DFT results

Crystal & Symmetry & System & Theory & Result & experimental value \\
\hline
Mn2VF6 & P42/m & - & r²SCAN+U & average volume per atom 20.5 Å³ per atom & - \\
BaCaMo2O8 & P2/c & - & HSE06 & average volume per atom 14.9 Å³ per atom & - \\
Tl2MnPdF6 & Fm-3m & - & r²SCAN+U & maximum local magnetic moment 4.10 μB; saturation magnetic polarisation Js 0.23 T; FM stabilisation energy against the most favourable competing order -192 meV per magnetic atom & - \\
Fe3Pt & Pm-3n & - & r2SCAN & average volume per atom 13.2 Å³ per atom & Fe3Pt (Pm-3m): volume 14.49 Å³/atom (diffraction) \\
Mn4Pt & C2/m & - & r2SCAN & bulk modulus K 108 GPa & - \\
BaMgMnBi2 & P3m1 & - & r2SCAN & formation energy per atom -0.63 eV atom⁻¹ & - \\
RbK4IO6 & Cm & - & r2SCAN & relative mass loss Δm/m0 for the first O2 release step 13.8 % & - \\
LiPd2F5 & I41/amd & - & a study of an altermagnet's splitting in HSE06 (with r²SCAN's k-mesh correction) & HSE06 mean altermagnetic band splitting 0.049 eV & - \\
Rb2V2O5 & C2/m & - & r²SCAN+rVV10 & theoretical density 4.16 g/cm3; energy relative to competing phases 24 meV/atom; cohesive energy 5.39 eV atom⁻¹ & - \\
Co2FeSb3O12 & I41md & - & r²SCAN+U & maximum local magnetic moment 3.98 μB; saturation magnetic polarisation Js 0.00 T; FM stabilisation energy against the most favourable competing order -109 meV per magnetic atom & - \\
Cs4VSiP4 & P42/m & - & HSE06 & HSE06 band gap 0.72 eV & - \\
Rb3InV2O8 & P-3m1 & gap: HSE06, wavelength: 589, thickness: 500 & an independent-particle absorption spectrum (r²SCAN, shifted to HSE06's gap) & Abbe number Vd 30.6 & - \\
Ti3Cu4 & I4/mmm & - & r2SCAN & formation energy per atom -0.14 eV atom⁻¹ & formation enthalpy -68 kJ/mol (calorimetry) \\
SrSiS3 & P212121 & start: r²SCAN & GW (G0W0@r²SCAN) & calculated E_gap 5.00 eV & - \\
CoVF8 & P21 & - & r²SCAN+rVV10 & maximum local magnetic moment 3.01 μB; saturation magnetic polarisation Js 0.00 T; FM stabilisation energy against the most favourable competing order -114 meV per magnetic atom & - \\
SbBr2F & Ama2 & - & r²SCAN+D4 & formation energy per atom -1.26 eV atom⁻¹ & - \\
BaCuBS3 & P21/c & - & r2SCAN & theoretical density 3.77 g/cm3; energy relative to competing phases 61 meV/atom; cohesive energy 4.60 eV atom⁻¹ & - \\
Li5SrO2N & P63/mmc & - & HSE06 & calculated Eg (direct) 3.61 eV & - \\
Ta2NbBr7 & I4/mmm & gap: HSE06 & the Bethe-Salpeter equation (on r²SCAN's bands) & BSE-calculated electron–hole binding energy of the lowest-lying spin-singlet exciton 0.452 eV; exciton singlet–triplet splitting 76.0 meV & - \\
LaSbSe & P4/nmm & - & HSEsol & calculated E_gap 0.00 eV & - \\
La4ZrSb5 & I4/m & - & r2SCAN & magnetic moment 0.00 Bohr magnetons per atom & - \\
GdCmO3 & P3m1 & - & r2SCAN & formation energy per atom -3.59 eV atom⁻¹ & - \\
GeSbAs2Te & P1 & - & vdW-DF3-opt2 & magnetic moment 0.00 Bohr magnetons per atom & - \\
Ac3O3I2Cl & P21/m & no spin & r²SCAN+rVV10 & formation energy per atom -3.24 eV atom⁻¹ & - \\
B2 sodium fluoride & - & - & r²SCAN0 & average volume per atom 10.7 Å³ per atom & NaF (Fm-3m): volume 12.49 Å³/atom (341 K, diffraction) \\
Ag3AsSe3 & R3c & - & r2SCAN & magnetic moment 0.00 Bohr magnetons per atom & - \\
pyrite-type platinum diphosphide & - & - & r²SCAN+rVV10 & theoretical density 9.16 g/cm3; energy relative to competing phases -362 meV/atom; cohesive energy 5.20 eV atom⁻¹ & density 9.01 g/cm³ \\
Na2LiPO4 & Cmc21 & - & r2SCAN & calculated E_gap 4.86 eV & - \\
GaAsO4 & C2/m & - & r²SCAN+U & average volume per atom 11.1 Å³ per atom & GaAsO4 (P3121): volume 13.63 Å³/atom (293 K, diffraction) \\
V2Re & P-3m1 & - & r2SCAN & average volume per atom 13.6 Å³ per atom & - \\
CeIrSi & P213 & - & r2SCAN & theoretical density 9.38 g/cm3; energy relative to competing phases -5 meV/atom; cohesive energy 6.30 eV atom⁻¹; density of states at the Fermi level 0.57 per eV per atom & - \\
Fe4GaN5 & I-4 & - & r2SCAN & theoretical density 5.41 g/cm3; cohesive energy 4.75 eV atom⁻¹ & - \\